DFT results

Crystal & Symmetry & System & expt. & Method & Remark & Result \\
\hline
Ti2MoC2 & Cm & - & - & r2SCAN meta-GGA & - & DOS near E$_{F}$ (about ±0.4 eV) 0.392 states/eV per atom; maximum zone-centre vibrational frequency of the computational cell 704.6 1/cm \\
CuAu-I-type MnPt & - & +2.25% biaxial strain in the (110) plane & unstrained MnPt (P4/mmm): ordered moment = 4.3 μB (for Mn, neutron diffraction) & PBEsol+SOC & - & DOS near E$_{F}$ (about ±0.4 eV) 0.587 states/eV per atom; largest atomic spin magnetic moment 3.660 μB; max. abs. orbital moment on a single atom 0.035 μB \\
TiTa$_{2}$Si$_{3}$C$_{6}$ & P3m1 & - & - & r²SCAN+SOC & - & DOS near E$_{F}$ (about ±0.4 eV) 0.285 states/eV per atom \\
MnMgGe & P4/nmm & - & ordered moment = 2.9 μB (powder, for Mn, 2 K, neutron diffraction) & DFT-LDA & - & DOS near E$_{F}$ (about ±0.4 eV) 0.680 states/eV per atom; spin polarization ratio near the Fermi energy -11.56 %; largest atomic spin magnetic moment 3.164 μB \\
NbNi3 & Fmmm & - & - & r2SCAN meta-GGA & - & DOS near E$_{F}$ (about ±0.4 eV) 0.482 states/eV per atom; G$_{H}$ 95.99 GPa; Young's modulus (Voigt–Reuss–Hill average) 252.7 GPa; maximum zone-centre vibrational frequency of the computational cell 263.4 1/cm; ν$_{H}$ 0.316; aggregate compressional wave velocity V$_{P}$ 6.210 km s⁻¹ \\
Zr$_{3}$Te$_{2}$ & I4/mmm & - & - & rVV10 & - & DOS near E$_{F}$ (about ±0.4 eV) 0.740 states/eV per atom \\
Ru3RhSn8 & P422 & +1% biaxial strain in the (100) plane & - & r2SCAN meta-GGA & - & DOS near E$_{F}$ (about ±0.4 eV) 0.529 states/eV per atom; E$_{strain}$ 2.929 meV atom⁻¹; average of the two in-plane principal stresses (tension taken as positive) 2.337 GPa \\
Sc4Zr2In2ON & I4/mmm & - & - & vdW-DF2 & - & DOS near E$_{F}$ (about ±0.4 eV) 0.786 states/eV per atom \\
Pt$_{3}$STe$_{3}$Se$_{2}$ & R3 & - & - & optB88-vdW & - & DOS near E$_{F}$ (about ±0.4 eV) 0.331 states/eV per atom; G$_{H}$ 30.31 GPa; Young's modulus (Voigt–Reuss–Hill average) 76.52 GPa; C11 152.4 GPa; C12 49.98 GPa; C13 33.37 GPa \\
FePtNi10 & C2/m & -1.6% uniaxial strain along [010] & - & DFT (PBEsol) & - & DOS near E$_{F}$ (about ±0.4 eV) 1.267 states/eV per atom; spin polarization ratio near the Fermi energy -57.25 %; largest atomic spin magnetic moment 2.921 μB; E$_{strain}$ 1.478 meV atom⁻¹; uniaxial normal stress (compression negative) -2.656 GPa \\
perovskite-type SmRh$_3$B & - & - & - & PBEsol+U & doubtful: the cells may be in different spin or electronic states, so their differences needn't come from the stated change & DOS near E$_{F}$ (about ±0.4 eV) 1.406 states/eV per atom; spin polarization ratio near the Fermi energy 58.95 %; largest atomic spin magnetic moment 5.321 μB \\
TaVIr2O8 & Immm & +1% biaxial strain in the (001) plane & - & HSE06 hybrid DFT & - & DOS near E$_{F}$ (about ±0.4 eV) 0.119 states/eV per atom; largest atomic spin magnetic moment 1.114 μB; E$_{strain}$ 4.796 meV atom⁻¹; average of the two in-plane principal stresses (tension taken as positive) 7.005 GPa \\
Ti4Zr4BiSb3 & Amm2 & - & - & r2SCAN meta-GGA & - & DOS near E$_{F}$ (about ±0.4 eV) 0.897 states/eV per atom; maximum zone-centre vibrational frequency of the computational cell 263.4 1/cm \\
Ti$_{5}$ZrTe$_{4}$ & Cmmm & - & - & r²SCAN+D3(BJ) & - & DOS near E$_{F}$ (about ±0.4 eV) 0.686 states/eV per atom; maximum zone-centre vibrational frequency of the computational cell 283.5 1/cm; mixing energy relative to Zr$_{3}$Te$_{2}$ and Ti$_{3}$Te$_{2}$ in the I4/mmm structure 21.65 meV atom⁻¹ \\
BiInCd$_{2}$ & P4/mmm & - & - & r²SCAN+D3(BJ)-ATM & - & DOS near E$_{F}$ (about ±0.4 eV) 0.435 states/eV per atom \\
ZnAuSrSi$_{2}$ & F222 & - & - & OFR2 & - & DOS near E$_{F}$ (about ±0.4 eV) 0.234 states/eV per atom \\